First-principles data

With HSE06 hybrid DFT, we obtain for Cu2CdSiSTeSe2 (space group Cm) a calculated bandgap of 1.6 eV. Calculations on YInOSe₂ (space group P4/nmm, No. 129) with PBEsol+U yield a calculated minimum direct energy gap of 0.729 eV. Calculations on Ni₂GeSb (space group P6̄m2, No. 187) with DFT-LDA yield a calculated bandgap of 0.0 eV. Calculations on V₃Ag (space group Pm3̄n, No. 223) with r2SCAN meta-GGA (remark: doubtful) yield a volume per atom of 14 Å³/atom. With DFT (PBEsol), we obtain for CuAlTe2 (space group I-42d) (+3% biaxial strain in the (100) plane) a softest optical mode frequency at q = 0 (negative if unstable) of 59.56 cm⁻¹. Calculations on Zn2In3GaO8 (space group R-3m) with DFT (PBEsol) yield a conduction-band effective mass of 0.19 m_0. Calculations on Mg₂Ni₄As₃P (space group Amm2, No. 38) with DFT (PBEsol) yield a mean interatomic distance between arsenic and its 5 nearest neighbouring atoms of 2.350 Å. Calculations on YScIn₂N₄ (space group P4/mmm, No. 123) (+3.6% equibiaxial strain in (001), other strain components zero) with HSE06 hybrid DFT yield a calculated minimum direct energy gap of 0.646 eV, an E(ε) − E(0) of 40.21 meV/atom and a mean biaxial stress (tension positive) of 12.82 GPa. Calculations on Cs₄CdHgBr₂ (space group Amm2, No. 38) with HSEsol yield an average DOS within approximately ±0.4 eV of the Fermi level of 0.367 states/eV per atom. With DFT (PBEsol), we obtain for SrRhGe3 (space group I4mm) (at 2.5 GPa) (remark: without LO-TO splitting) a highest Γ-point phonon frequency of 258 cm⁻¹. Calculations on SrCaAuBi (space group F4̄3m, No. 216) with DFT-LDA yield a ΔHf of -0.9 eV per atom. Calculations on Hf₂Mn₃Ir (space group R3̄m, No. 166) ((112̄0) biaxial strain, ε = -2%) with HSEsol (remark: not the ground state) yield a magnetic moment of 1.4 Bohr magnetons per atom. Calculations on Hf3Nb5Ru4 (space group I4/mmm) with MACE-MPA-0 (machine-learned potential) yield a polycrystalline transverse sound velocity of 2.280 km s⁻¹ and a Debye temperature from elastic constants of 295.5 K. With DFT (PBEsol), we obtain for CeCo₂P₂ (space group I4/mmm, No. 139) a spin polarization near the Fermi level of -15.33 % and a maximum site-projected spin moment of 0.658 μB. With MS2, we obtain for KVCl₆ (space group F4̄3m, No. 216) (remark: doubtful: it includes the strain energy of another functional's geometry) a ΔHf of -1.3 eV per atom. With TPSS, we obtain for MgSc₂Pd₃ (space group P4/mmm, No. 123) ([110] axis strained uniaxially by +3.6%) (remark: doubtful) an average DOS within approximately ±0.2 eV of the Fermi level of 0.509 states/eV per atom. Calculations on Sc2Pd3Pt (space group R-3m) with LAK (remark: doubtful: it includes the strain energy of another functional's geometry) yield a ΔHf of -0.7 eV per atom. Calculations on BaSr₂Sb₂ (space group P3̄m1, No. 164) with r2SCAN meta-GGA (remark: doubtful: two programs disagree under PBEsol) yield a conduction-band effective mass of 0.60 m_0. Calculations on cadmium oxide (space group I4/m, No. 87) with PET-OMAD-S (machine-learned potential) (remark: without LO-TO splitting) yield a highest Γ-point phonon frequency of 525 cm⁻¹. Experiment gives CdO (rocksalt, Fm-3m) a highest zone-centre phonon of 262 cm⁻¹ (infrared measurements). Calculations on CaInCl₃ (space group Cmcm, No. 63) (constrained to the CaInBr₃ lattice) with evGW0@PBEsol yield a calculated bandgap of 5.5 eV. With PET-MAD-S 1.6+D3(BJ) (machine-learned potential), we obtain for CuAu-ordered copper aluminum disulfide a lattice thermal conductivity (κxx + κyy + κzz)/3 at 300 K of 8.890 W/m·K, a lattice contribution to the thermal conductivity normal to the c axis at 300 K of 10.12 W/m·K, a κph ∥ c at 300 K of 6.441 W/m·K and a mean phonon thermal conductivity κph at 300 K, excluding phonon-isotope scattering of 8.950 W/m·K. Calculations on CsCl-type potassium hydride (space group Pm3̄m, No. 221) (+2.4% equibiaxial strain in (001), other strain components zero) with DFT (PBEsol) yield a static k value of 13. With OFR2, we obtain for PdPtF6 (space group R-3) (-1% uniaxial strain along [0001]) an average DOS within approximately ±0.2 eV of the Fermi level of 1.083 states/eV per atom. With r2SCAN meta-GGA, we obtain for BaPtSnGe₂ (space group Fmm2, No. 42) a volume per atom of 24 Å³/atom.